When VTaO₄ (Cmmm, orthorhombic) is calculated with vdW-DF2, the volume per atom is 11.8 Å3/atom.
When Mo₂ZrHfSi₂ (Pmc2₁, orthorhombic) ((001) plane strained biaxially by -0.8%) is calculated with PET-OMat-S (machine-learned potential), the volume per atom is 16.6 Å3/atom.
When LiLaO₂ (P3m1, trigonal) is calculated with SevenNet-0 (machine-learned potential), the volume per atom is 16.9 Å3/atom.
We ran DFT-PBE on HfFe5Sn2Ge2 (Cm) and found that its volume per atom is 16.3 Å3/atom.
We ran rev-vdW-DF2 on W2SSe3 (Pmn21) and found that its volume per atom is 20.0 Å3/atom.
We ran PBEsol+U on Be₄CdSSe₄ (Imm2, orthorhombic) and found that its volume per atom is 18.3 Å3/atom.
When GaIn₃P₄ (I422, tetragonal) (0.5 GPa) is calculated with PET-MAD-S 1.6 (machine-learned potential), the volume per atom is 19.6 Å3/atom.
We ran DFT (LDA) on GeSi₅N₈ (Pm, monoclinic) and found that its volume per atom is 10.6 Å3/atom.
We ran DFT-PBEsol on Cd₂CuMn (P4/mmm, tetragonal) and found that its volume per atom is 15.9 Å3/atom.
We ran DFT-PBEsol on L12 ScGa3 (Pm-3m) and found that its volume per atom is 16.6 Å3/atom. Experimentally, it has a volume of 17.17 Å³/atom (diffraction).
When Pb₅C₃Ge₂ (R3m, rhombohedral) (1 GPa) is calculated with PET-OMat-S (machine-learned potential), the volume per atom is 23.6 Å3/atom.
We ran MACE-MPA-0 (machine-learned potential) on HfIn3N4 (Pm-3m) and found that its volume per atom is 12.9 Å3/atom.
When ZrHfS₄ (P3m1, trigonal) is calculated with rev-vdW-DF2, the volume per atom is 22.5 Å3/atom.
When Ti₃NbSi₂Ge₂ (Pmmm, orthorhombic) is calculated with DFT-PBE, the volume per atom is 15.8 Å3/atom.
When HfGeSiTe₆ (P2, monoclinic) is calculated with MACE-MPA-0 (machine-learned potential), the volume per atom is 54.6 Å3/atom.
We ran DFT-r2SCAN on Be4TeS7 (F-43m) and found that its volume per atom is 19.8 Å3/atom.
We ran DFT-r2SCAN on stannite Cu2CdSnSe4 (I-42m) (-0.8% biaxial strain in the (001) plane) and found that its volume per atom is 24.4 Å3/atom. In experiments on unstrained Cu2CdSnSe4 (I-42m), the volume is 24.26 Å³/atom (diffraction).
When NiMn (R-3m, rhombohedral) is calculated with DFT-PBEsol (remark: doubtful), the volume per atom is 10.4 Å3/atom. Experiment gives NiMn (P4/mmm) a volume of 11.89 Å³/atom (diffraction).
We ran PET-OMat-S (machine-learned potential) on FeCrB₄ (P-6m2, hexagonal) (+2% [1-100] uniaxial strain) and found that its volume per atom is 7.9 Å3/atom.
We ran PET-OMat-S (machine-learned potential) on NbTaN₂ (Pmm2, orthorhombic) and found that its volume per atom is 11.0 Å3/atom.
We ran DFT-PBE on PZT 50/50 (I4mm, tetragonal) (+1.6% [001] uniaxial strain) and found that its volume per atom is 14.3 Å3/atom.
When GaTlSSe (P4/mmm, tetragonal) is calculated with PET-OMat-S (machine-learned potential), the volume per atom is 23.6 Å3/atom.
We ran MACE-MPA-0+D3(BJ) (machine-learned potential) on In2GaAlS6 (P-6m2) (at 1 GPa) and found that its volume per atom is 20.4 Å3/atom.
We ran DFT-r2SCAN on AsB₃O₆ (C2, monoclinic) (+2% [001] uniaxial strain) and found that its volume per atom is 10.9 Å3/atom.
We ran rigid-ion Morse (force field) on FeAlO3 (R32) (remark: not the ground state) and found that its volume per atom is 8.9 Å3/atom. In the lab, FeAlO3 (Pna21) shows a volume of 9.85 Å³/atom (298 K, diffraction).
We ran PBE+D3(BJ) on W₄S₃Se₅ (Cm, monoclinic) and found that its volume per atom is 18.9 Å3/atom.
When SnZrBa₂O₆ (P4/mmm, tetragonal) is calculated with DFT-PBE, the volume per atom is 14.9 Å3/atom.
We ran DFT-PBE on C15 V₂Ta (-1.5% [001] uniaxial strain) and found that its volume per atom is 15.1 Å3/atom. When unstrained V2Ta (Fd-3m) is measured, the volume is 15.29 Å³/atom (diffraction).
We ran DFT-PBEsol on platinum silicide (P2₁3, cubic) and found that its volume per atom is 14.8 Å3/atom. As measured, PtSi (Pnma) has a volume of 14.79 Å³/atom (diffraction).
We ran DFT-PBEsol on GeVN₂F₂ (Pm, monoclinic) and found that its volume per atom is 11.6 Å3/atom.
We ran SevenNet-0 (machine-learned potential) on HfTiSO (P3m1) and found that its volume per atom is 13.7 Å3/atom.
When Ni2GeSi (P21) (-1% biaxial strain in the (001) plane) is calculated with DFT-PBEsol, the volume per atom is 11.9 Å3/atom.